{"compound": "RhAs4", "space_group": "P21/c", "method": "r2SCAN meta-GGA", "unscreened plasma energy of free electrons [eV]": 3.51, "least unscreened plasma energy over polarisations [eV]": 1.66, "lowest plasmon [eV]": 19.94, "sunlight absorbed by an opaque piece [%]": 53, "daylight through a 10 nm film [%]": 27, "width of hyperbolic range [eV]": 0.12}
{"compound": "Au4In3Sn3", "space_group": "Cm", "method": "r2SCAN meta-GGA", "unscreened plasma energy of free electrons [eV]": 5.59, "least unscreened plasma energy over polarisations [eV]": 4.35, "lowest plasmon [eV]": 11.95, "plasmonic quality −ε1/ε2 at 633 nm": 1.0, "sunlight absorbed by an opaque piece [%]": 23, "daylight through a 10 nm film [%]": 17}
{"compound": "Rh2CdIn", "space_group": "Fm-3m", "method": "r2SCAN meta-GGA", "unscreened plasma energy of free electrons [eV]": 5.29, "lowest plasmon [eV]": 11.87, "plasmonic quality −ε1/ε2 at 633 nm": 0.18, "sunlight absorbed by an opaque piece [%]": 43, "daylight through a 10 nm film [%]": 28, "mean interband ε2 from 800 to 2500 nm": 19}
{"compound": "Mg3Pd12Pt", "space_group": "P4/mmm", "method": "r2SCAN meta-GGA", "unscreened plasma energy of free electrons [eV]": 4.50, "least unscreened plasma energy over polarisations [eV]": 3.81, "plasmonic quality −ε1/ε2 at 633 nm": 0.74, "sunlight absorbed by an opaque piece [%]": 30, "daylight through a 10 nm film [%]": 27, "width of hyperbolic range [eV]": 0.00}
{"compound": "DyPt8P2", "space_group": "C2/m", "method": "r2SCAN meta-GGA", "unscreened plasma energy of free electrons [eV]": 3.72, "least unscreened plasma energy over polarisations [eV]": 3.21, "plasmonic quality −ε1/ε2 at 633 nm": 0.13, "sunlight absorbed by an opaque piece [%]": 40, "daylight through a 10 nm film [%]": 22, "mean interband ε2 from 800 to 2500 nm": 43}
{"compound": "MgMnGe", "space_group": "P4/nmm", "method": "r2SCAN meta-GGA", "unscreened plasma energy of free electrons [eV]": 1.91, "least unscreened plasma energy over polarisations [eV]": 1.74, "lowest plasmon [eV]": 15.76, "sunlight absorbed by an opaque piece [%]": 54, "daylight through a 10 nm film [%]": 21, "width of hyperbolic range [eV]": 0.00}
{"compound": "Au3GaAl", "space_group": "Pmmn", "method": "r2SCAN meta-GGA", "unscreened plasma energy of free electrons [eV]": 6.43, "least unscreened plasma energy over polarisations [eV]": 5.53, "lowest plasmon [eV]": 13.52, "plasmonic quality −ε1/ε2 at 633 nm": 0.64, "sunlight absorbed by an opaque piece [%]": 28, "daylight through a 10 nm film [%]": 19}
{"compound": "Zr2Pd2Al", "space_group": "C2/c", "method": "r2SCAN meta-GGA", "unscreened plasma energy of free electrons [eV]": 2.40, "least unscreened plasma energy over polarisations [eV]": 2.18, "lowest plasmon [eV]": 14.34, "plasmonic quality −ε1/ε2 at 633 nm": 0.32, "sunlight absorbed by an opaque piece [%]": 41, "daylight through a 10 nm film [%]": 30}
{"compound": "CaSn", "space_group": "I4/mmm", "method": "r2SCAN meta-GGA", "unscreened plasma energy of free electrons [eV]": 4.64, "least unscreened plasma energy over polarisations [eV]": 2.80, "lowest plasmon [eV]": 12.31, "plasmonic quality −ε1/ε2 at 633 nm": 0.13, "sunlight absorbed by an opaque piece [%]": 45, "daylight through a 10 nm film [%]": 32}
{"compound": "Ca3Pd2Ag7", "space_group": "R-3m", "method": "r2SCAN meta-GGA", "unscreened plasma energy of free electrons [eV]": 5.12, "least unscreened plasma energy over polarisations [eV]": 5.06, "lowest plasmon [eV]": 7.58, "plasmonic quality −ε1/ε2 at 633 nm": 1.4, "sunlight absorbed by an opaque piece [%]": 28, "daylight through a 10 nm film [%]": 49}
{"compound": "Ca2MgPd3Ga4", "space_group": "P-4m2", "method": "r2SCAN meta-GGA", "unscreened plasma energy of free electrons [eV]": 5.44, "least unscreened plasma energy over polarisations [eV]": 3.71, "lowest plasmon [eV]": 12.67, "plasmonic quality −ε1/ε2 at 633 nm": 1.9, "sunlight absorbed by an opaque piece [%]": 24, "daylight through a 10 nm film [%]": 44}
{"compound": "NiPt2Au", "space_group": "P4mm", "method": "r2SCAN meta-GGA", "unscreened plasma energy of free electrons [eV]": 6.33, "least unscreened plasma energy over polarisations [eV]": 5.64, "plasmonic quality −ε1/ε2 at 633 nm": 0.83, "sunlight absorbed by an opaque piece [%]": 27, "daylight through a 10 nm film [%]": 23, "width of hyperbolic range [eV]": 0.00}
{"compound": "YNi4Al", "space_group": "Cmmm", "method": "r2SCAN meta-GGA", "unscreened plasma energy of free electrons [eV]": 4.01, "least unscreened plasma energy over polarisations [eV]": 3.85, "lowest plasmon [eV]": 14.49, "plasmonic quality −ε1/ε2 at 633 nm": 0.41, "sunlight absorbed by an opaque piece [%]": 35, "daylight through a 10 nm film [%]": 26}
{"compound": "NiAu2Zn2", "space_group": "C2/m", "method": "r2SCAN meta-GGA", "unscreened plasma energy of free electrons [eV]": 6.94, "least unscreened plasma energy over polarisations [eV]": 6.58, "plasmonic quality −ε1/ε2 at 633 nm": 0.36, "sunlight absorbed by an opaque piece [%]": 32, "daylight through a 10 nm film [%]": 23, "width of hyperbolic range [eV]": 0.00}
{"compound": "HfGa2Al3", "space_group": "P-4m2", "method": "r2SCAN meta-GGA", "unscreened plasma energy of free electrons [eV]": 4.92, "least unscreened plasma energy over polarisations [eV]": 4.12, "lowest plasmon [eV]": 15.34, "sunlight absorbed by an opaque piece [%]": 38, "daylight through a 10 nm film [%]": 15, "width of hyperbolic range [eV]": 0.00}
{"compound": "ScIrZn2", "space_group": "I4/mmm", "method": "r2SCAN meta-GGA", "unscreened plasma energy of free electrons [eV]": 5.53, "least unscreened plasma energy over polarisations [eV]": 4.59, "lowest plasmon [eV]": 6.28, "sunlight absorbed by an opaque piece [%]": 48, "daylight through a 10 nm film [%]": 22, "width of hyperbolic range [eV]": 0.07}
{"compound": "Ca2PdGa", "space_group": "R3m", "method": "r2SCAN+rVV10", "unscreened plasma energy of free electrons [eV]": 4.55, "least unscreened plasma energy over polarisations [eV]": 4.25, "lowest plasmon [eV]": 8.03, "plasmonic quality −ε1/ε2 at 633 nm": 1.4, "sunlight absorbed by an opaque piece [%]": 31, "daylight through a 10 nm film [%]": 59}
{"compound": "ScRuRhSi2", "space_group": "I-4m2", "method": "r2SCAN meta-GGA", "unscreened plasma energy of free electrons [eV]": 4.97, "least unscreened plasma energy over polarisations [eV]": 4.39, "lowest plasmon [eV]": 18.31, "sunlight absorbed by an opaque piece [%]": 46, "daylight through a 10 nm film [%]": 28, "width of hyperbolic range [eV]": 0.00}
{"compound": "BaY5Zn6", "space_group": "Cmmm", "method": "r2SCAN meta-GGA", "unscreened plasma energy of free electrons [eV]": 2.98, "least unscreened plasma energy over polarisations [eV]": 2.65, "lowest plasmon [eV]": 12.07, "plasmonic quality −ε1/ε2 at 633 nm": 0.01, "sunlight absorbed by an opaque piece [%]": 45, "daylight through a 10 nm film [%]": 27}
{"compound": "Mg4Cu2Ga3", "space_group": "C2/m", "method": "r2SCAN meta-GGA", "unscreened plasma energy of free electrons [eV]": 5.85, "least unscreened plasma energy over polarisations [eV]": 5.14, "lowest plasmon [eV]": 13.44, "plasmonic quality −ε1/ε2 at 633 nm": 0.42, "sunlight absorbed by an opaque piece [%]": 28, "daylight through a 10 nm film [%]": 16}
{"compound": "AgSn", "space_group": "Cmcm", "method": "r2SCAN meta-GGA", "unscreened plasma energy of free electrons [eV]": 7.56, "least unscreened plasma energy over polarisations [eV]": 7.25, "lowest plasmon [eV]": 10.96, "plasmonic quality −ε1/ε2 at 633 nm": 1.0, "sunlight absorbed by an opaque piece [%]": 22, "daylight through a 10 nm film [%]": 18}
{"compound": "TaV3Mo8", "space_group": "Cmmm", "method": "r2SCAN meta-GGA", "unscreened plasma energy of free electrons [eV]": 6.33, "least unscreened plasma energy over polarisations [eV]": 5.28, "lowest plasmon [eV]": 11.04, "plasmonic quality −ε1/ε2 at 633 nm": 0.11, "sunlight absorbed by an opaque piece [%]": 33, "daylight through a 10 nm film [%]": 15}
{"compound": "CuZn6Al2", "space_group": "C2/m", "method": "r2SCAN meta-GGA", "unscreened plasma energy of free electrons [eV]": 6.61, "least unscreened plasma energy over polarisations [eV]": 6.41, "lowest plasmon [eV]": 13.27, "plasmonic quality −ε1/ε2 at 633 nm": 0.54, "sunlight absorbed by an opaque piece [%]": 23, "daylight through a 10 nm film [%]": 9}
{"compound": "SrMg2Ag2", "space_group": "I4/mmm", "method": "r2SCAN meta-GGA", "unscreened plasma energy of free electrons [eV]": 5.79, "least unscreened plasma energy over polarisations [eV]": 5.37, "lowest plasmon [eV]": 7.76, "plasmonic quality −ε1/ε2 at 633 nm": 2.3, "sunlight absorbed by an opaque piece [%]": 19, "daylight through a 10 nm film [%]": 43}
{"compound": "Pd3Au5", "space_group": "Cmmm", "method": "r2SCAN meta-GGA", "unscreened plasma energy of free electrons [eV]": 6.53, "least unscreened plasma energy over polarisations [eV]": 6.42, "lowest plasmon [eV]": 23.43, "plasmonic quality −ε1/ε2 at 633 nm": 0.40, "sunlight absorbed by an opaque piece [%]": 35, "daylight through a 10 nm film [%]": 30}
{"compound": "InGa2", "space_group": "Cmmm", "method": "r2SCAN meta-GGA", "unscreened plasma energy of free electrons [eV]": 9.63, "least unscreened plasma energy over polarisations [eV]": 8.96, "lowest plasmon [eV]": 12.51, "plasmonic quality −ε1/ε2 at 633 nm": 2.5, "sunlight absorbed by an opaque piece [%]": 9, "daylight through a 10 nm film [%]": 10}
{"compound": "La3PdPt2Pb3", "space_group": "P-62m", "method": "r2SCAN meta-GGA", "unscreened plasma energy of free electrons [eV]": 2.65, "least unscreened plasma energy over polarisations [eV]": 2.26, "lowest plasmon [eV]": 12.61, "plasmonic quality −ε1/ε2 at 633 nm": 0.08, "sunlight absorbed by an opaque piece [%]": 44, "daylight through a 10 nm film [%]": 26}
{"compound": "SrRhO3", "space_group": "I4/mcm", "method": "r2SCAN meta-GGA", "unscreened plasma energy of free electrons [eV]": 2.16, "least unscreened plasma energy over polarisations [eV]": 1.82, "sunlight absorbed by an opaque piece [%]": 60, "daylight through a 10 nm film [%]": 43, "width of hyperbolic range [eV]": 0.00, "mean interband ε2 from 800 to 2500 nm": 11}
{"compound": "HfRhPtIn", "space_group": "F-43m", "method": "r2SCAN meta-GGA", "unscreened plasma energy of free electrons [eV]": 5.18, "lowest plasmon [eV]": 13.96, "sunlight absorbed by an opaque piece [%]": 45, "daylight through a 10 nm film [%]": 42, "mean interband ε2 from 800 to 2500 nm": 27}
{"compound": "C1b MnNiSb", "method": "r2SCAN meta-GGA", "unscreened plasma energy of free electrons [eV]": 5.37, "lowest plasmon [eV]": 1.37, "width of clear window above plasmon [eV]": 0.00, "sunlight absorbed by an opaque piece [%]": 50, "daylight through a 10 nm film [%]": 35, "mean interband ε2 from 800 to 2500 nm": 6.4, "experimental value": "MnNiSb (F-43m): plasma energy = 4.46 eV (film, 300 K, IR reflectance)"}
{"compound": "SrZn11Ga", "space_group": "C2/m", "method": "r2SCAN meta-GGA", "unscreened plasma energy of free electrons [eV]": 5.68, "least unscreened plasma energy over polarisations [eV]": 4.83, "lowest plasmon [eV]": 12.09, "plasmonic quality −ε1/ε2 at 633 nm": 0.67, "sunlight absorbed by an opaque piece [%]": 24, "daylight through a 10 nm film [%]": 11}
{"compound": "Dy6Ni2Sn", "space_group": "Immm", "method": "r2SCAN meta-GGA", "unscreened plasma energy of free electrons [eV]": 1.72, "least unscreened plasma energy over polarisations [eV]": 1.55, "lowest plasmon [eV]": 13.21, "plasmonic quality −ε1/ε2 at 633 nm": 0.12, "sunlight absorbed by an opaque piece [%]": 44, "daylight through a 10 nm film [%]": 28}